Computed values

When Bi1 Cl1 Mn1 S2 (space group C2/m) ((001)-plane biaxial strain: +3%, cell clamped out of plane) is calculated with SCAN, the maximum site-projected spin moment is 4.501 μB. When Ag1 K1 Na2 O2 (space group I4mm) is calculated with DFT (PBEsol), the K_0 is 40 GPa. Experimentally, unstrained Sb (A7 (Sb-I), R-3m) has a highest zone-centre phonon of 149.8 cm⁻¹ (300 K, Raman spectroscopy). We ran SevenNet-0 (machine-learned potential) on rhombohedral antimony (biaxial ε_∥ = +1%, (0001) plane) (remark: without LO-TO splitting) and found that its highest Γ-point phonon frequency is 132 cm⁻¹. In experiments on Al0.5In0.5N (alloy, wurtzite, P63mc), the optical gap is 2.56 eV (film, sputtered on sapphire, degenerate n-type 10^20-10^21 cm-3, Burstein-Moss shifted). We ran HSE06@PBE on InAlN2 (space group P3m1) (+1.2% shear strain between [1-100] and [0001]) and found that its theoretical min. direct gap is 1.242 eV.